1. YMnAl (space group #129): DFT (PBEsol) net spin moment 0.79 μ_B/atom
2. RuFeNiAl (space group #216): revPBE net spin moment 1.05 μ_B/atom
3. Co3Ni4Cu3 (space group #156), +2% biaxial strain in the (0001) plane: AM05 net spin moment 0.70 μ_B/atom
4. xifengite (Fe5Si3), -2.4% biaxial strain in the (0001) plane: r2SCAN meta-GGA net spin moment 1.05 μ_B/atom; vs experiment: unstrained Fe5Si3 (D8_8 (Mn5Si3 type), P63/mcm): saturation moment per atom = 0.606 μB (0 K)
5. MnNi3O4 (space group P2/m), +2% biaxial strain in the (001) plane: DFT (PBEsol) net spin moment 0.00 μ_B/atom
6. FeCo4 (space group #139): LAK net spin moment 1.99 μ_B/atom; vs experiment: Fe0.2Co0.8 (alloy): saturation moment per atom = 1.95 μB
7. SbInNi2O6 (space group #146), +1% biaxial strain in the (0001) plane: DFT (PBEsol) net spin moment 0.00 μ_B/atom
8. MnPtNi2 (space group #25), -2% biaxial strain in the (001) plane: DFT-LDA net spin moment 1.08 μ_B/atom
9. Li3CuF6 (space group #148): DFT (PBE) net spin moment 0.20 μ_B/atom
10. IrNi3 (space group #25): BLYP net spin moment 0.58 μ_B/atom
11. Sr2CoTeO6 (space group #87): PW91+U net spin moment 0.30 μ_B/atom
12. MnCoB2 (space group #31), -1.2% uniaxial strain along [001]: DFT (PBE) net spin moment 0.49 μ_B/atom; vs experiment: unstrained Co0.5Mn0.5B (alloy, Pnma): saturation moment per atom = 0.4245 μB (VSM)